Simulation summary

WN (Pnma) / GGA-PBEsol / transverse elastic wave velocity in the polycrystal: 3.757 km s⁻¹ / Debye temperature from elastic wave velocities: 576.8 K
Al₄P₃Sb (R3m, rhombohedral), +2.4% uniaxial strain along [0001], other dimensions held / r²SCAN / E(ε) − E(0): 6.371 meV per atom / applied uniaxial stress (σ > 0 for tension): 3.729 GPa
Sn₂MoS₃Te₃ (P3m1, trigonal) / r²SCAN+rVV10 / atomic volume: 25.6 A^3/atom
AgF₂ (P2₁/c, monoclinic), -0.5% biaxial strain in the (001) plane / TASK / N(E) within ~0.2 eV of E_F: 0.406 states/eV per atom
monoclinic HfO₂ (P2₁/c, monoclinic) / GGA-PBEsol (remark: without LO-TO splitting) / ω_max(Γ): 768 1/cm [observed: highest zone-centre phonon 774 cm⁻¹ (monoclinic, highest Raman-active mode, Raman spectroscopy)]
Mo₃Al (Cmcm, orthorhombic) / SevenNet-l3i5 (machine-learned potential) / Voigt–Reuss–Hill shear modulus: 53.39 GPa / modulus of elasticity (Hill average): 148.3 GPa / Poisson's ratio ν_H in the Hill approximation: 0.389 / polycrystalline P-wave velocity: 5.928 km s⁻¹ / transverse elastic wave velocity in the polycrystal: 2.528 km s⁻¹ / Debye temperature from elastic wave velocities: 340.1 K
LiRuCl₆ (R-3, rhombohedral) / SevenNet-l3i5 (machine-learned potential) (remark: not the ground state; without LO-TO splitting) / ω_max(Γ): 314 1/cm
LaPbSbO₆ (P312, trigonal) / SOGGA11 / average high-frequency dielectric constant: 3.966 / long-wavelength refractive index n_∞ averaged over polarisation directions: 1.992 / Δn (n_e − n_o): -0.135
AgAsO₃ (C2/m, monoclinic) / PET-OMAD-S (machine-learned potential) / atomic volume: 12.3 A^3/atom [observed: AgAsO3 (Pca21): volume 13.57 Å³/atom (diffraction)]
CsLiCdO₂ (C2/m, monoclinic) / r²SCAN+D3(BJ)-ATM / computed E_gap: 2.03 eV
BaMgZn (P4/nmm), on the lattice of BaMgAu / r²SCAN (remark: doubtful: the average over energy may be far from the value at the Fermi level itself, and can even change the other way) / N(E) within ~0.2 eV of E_F: 0.706 states/eV per atom
Ag₄S₃O₃ (P1, triclinic), at 2.5 GPa / HSE / computed E_gap: 0.95 eV
ScTaO₄ (I-4m2, tetragonal) / RPA@r²SCAN / formation enthalpy: -3.39 eV atom⁻¹
Cd₂Mg₃ZnSe₆ (P1, triclinic) / r²SCAN / softest optical mode frequency at q = 0 (negative if unstable): 44.01 1/cm / average high-frequency dielectric constant: 5.189 / long-wavelength refractive index n_∞ averaged over polarisation directions: 2.278
Ni2CuAl (I4/mmm), +1% biaxial strain in the (001) plane / HSE (remark: without LO-TO splitting) / ω_max(Γ): 315 1/cm
BeZn₃SeTe₃ (Pmm2, orthorhombic) / GGA-PBEsol / computed E_g (direct): 1.337 eV